Simulation summary

Calculations on FeGe2AsO8 (space group Cmmm) with r2SCAN+U yield a largest atomic magnetic moment of 4.01 Bohr magnetons, a spontaneous magnetization of 0.00 T and an energy change from FM to the most stable non-FM ordering of -20 meV per magnetic atom.

Calculations on CsMnReCl7 (space group #156) with r2SCAN+U (remark: the magnetic order is undecided) yield a largest atomic magnetic moment of 4.24 Bohr magnetons, a spontaneous magnetization of 0.00 T and an energy change from FM to the most stable non-FM ordering of -30 meV per magnetic atom.

Calculations on NaMnFeF7 (space group C2/c) with r2SCAN+U yield a largest atomic magnetic moment of 4.07 Bohr magnetons, a spontaneous magnetization of 0.08 T and an energy change from FM to the most stable non-FM ordering of -51 meV per magnetic atom.

Calculations on CsCr3S5 (space group C2/m) with PBE yield a largest atomic magnetic moment of 2.74 Bohr magnetons, a spontaneous magnetization of 0.19 T and an energy change from FM to the most stable non-FM ordering of -16 meV per magnetic atom.

With r2SCAN, we obtain for NpCoSi2 (space group #63) a largest atomic magnetic moment of 3.49 Bohr magnetons, a spontaneous magnetization of 0.00 T, an absolute spin polarisation at the Fermi level of 0.0 % and an energy change from FM to the most stable non-FM ordering of -57 meV per magnetic atom.

Calculations on CuCo2F6 (space group #12) with r2SCAN+U yield a largest atomic magnetic moment of 2.61 Bohr magnetons, a spontaneous magnetization of 0.57 T and an energy change from FM to the most stable non-FM ordering of -24 meV per magnetic atom.

With r2SCAN+U, we obtain for He2NiFeF6 (space group #123) a largest atomic magnetic moment of 4.03 Bohr magnetons and an absolute spin polarisation at the Fermi level of 100 %.

With r2SCAN+U, we obtain for VO2 (vanadium dioxide) (space group #31) a largest atomic magnetic moment of 0.82 Bohr magnetons, a spontaneous magnetization of 0.39 T and an energy change from FM to the most stable non-FM ordering of 3.7 meV per magnetic atom.

Calculations on CsMnSbSe4 (space group I-4) with r2SCAN yield a largest atomic magnetic moment of 4.30 Bohr magnetons, a spontaneous magnetization of 0.00 T and an energy change from FM to the most stable non-FM ordering of -11 meV per magnetic atom.

With r2SCAN, we obtain for La2GdAs2 (space group #164) a largest atomic magnetic moment of 7.08 Bohr magnetons, a spontaneous magnetization of 0.00 T, an absolute spin polarisation at the Fermi level of 0.0 % and an energy change from FM to the most stable non-FM ordering of -11.1 meV per magnetic atom.

Calculations on Mn2CrSbO6 (space group #146) with r2SCAN yield a largest atomic magnetic moment of 4.10 Bohr magnetons, a spontaneous magnetization of 0.00 T and an energy change from FM to the most stable non-FM ordering of -48 meV per magnetic atom. When Mn2CrSbO6 (P21/c) is measured, the ordered moment is 4.8 μB (for Mn, 2 K, neutron powder diffraction).

With r2SCAN+rVV10, we obtain for MnI2·2H2O (space group #71) a largest atomic magnetic moment of 4.04 Bohr magnetons, a spontaneous magnetization of 0.00 T and an energy change from FM to the most stable non-FM ordering of -55.9 meV per magnetic atom.

Calculations on NaCuNiF6 (space group #7) with r2SCAN+U yield a largest atomic magnetic moment of 1.62 Bohr magnetons, a spontaneous magnetization of 0.00 T and an energy change from FM to the most stable non-FM ordering of -176 meV per magnetic atom.

With r2SCAN, we obtain for KTlCuFeS3 (space group #13) a largest atomic magnetic moment of 3.14 Bohr magnetons, a spontaneous magnetization of 0.00 T and an energy change from FM to the most stable non-FM ordering of -557 meV per magnetic atom.

With r2SCAN, we obtain for Fe2Co2Rh (space group #166) a largest atomic magnetic moment of 3.07 Bohr magnetons, a spontaneous magnetization of 2.06 T, an absolute spin polarisation at the Fermi level of 45 % and an energy change from FM to the most stable non-FM ordering of 205 meV per magnetic atom.

Calculations on Ra2MgReO6 (space group #225) with r2SCAN yield a largest atomic magnetic moment of 0.48 Bohr magnetons, a spontaneous magnetization of 0.08 T, an absolute spin polarisation at the Fermi level of 100 % and an energy change from FM to the most stable non-FM ordering of 15 meV per magnetic atom.

With r2SCAN, we obtain for SrTiF5 (space group C2/c) (remark: the magnetic order is undecided) a largest atomic magnetic moment of 0.69 Bohr magnetons, a spontaneous magnetization of 0.00 T and an energy change from FM to the most stable non-FM ordering of 0.0 meV per magnetic atom.

Calculations on Li2Ni3Co2O8 (space group #2) with r2SCAN yield a largest atomic magnetic moment of 2.74 Bohr magnetons, a spontaneous magnetization of 0.00 T, an absolute spin polarisation at the Fermi level of 100 % and an energy change from FM to the most stable non-FM ordering of -38 meV per magnetic atom.

With r2SCAN, we obtain for CuO (space group P42/mmc) a largest atomic magnetic moment of 0.58 Bohr magnetons, a spontaneous magnetization of 0.00 T and an energy change from FM to the most stable non-FM ordering of -39 meV per magnetic atom. Experiment gives CuO (C2/c) an ordered moment of 0.65 μB (for Cu).

Calculations on Ba2Zn2GaGe (space group #187) with r2SCAN yield a largest atomic magnetic moment of 0.06 Bohr magnetons, a spontaneous magnetization of 0.02 T, an absolute spin polarisation at the Fermi level of 30 % and an energy change from FM to the most stable non-FM ordering of 16 meV per magnetic atom.

With r2SCAN+U, we obtain for pyroxene CaCoGe2O6 a largest atomic magnetic moment of 2.62 Bohr magnetons, a spontaneous magnetization of 0.00 T and an energy change from FM to the most stable non-FM ordering of -3 meV per magnetic atom. In experiments on it, the ordered moment is 3.28 μB (for Co, 1.4 K, neutron powder diffraction).

With r2SCAN, we obtain for CrAs2O7 (space group #1) (remark: the magnetic order is undecided) a largest atomic magnetic moment of 1.68 Bohr magnetons, a spontaneous magnetization of 0.20 T and an energy change from FM to the most stable non-FM ordering of 1 meV per magnetic atom.

With r2SCAN+rVV10, we obtain for O3-type potassium chromite a largest atomic magnetic moment of 2.43 Bohr magnetons, a spontaneous magnetization of 0.00 T and an energy change from FM to the most stable non-FM ordering of -15 meV per magnetic atom.

With PBE, we obtain for Cs3GdI6 (space group #167) a largest atomic magnetic moment of 6.91 Bohr magnetons, a spontaneous magnetization of 0.14 T and an energy change from FM to the most stable non-FM ordering of 0.0 meV per magnetic atom.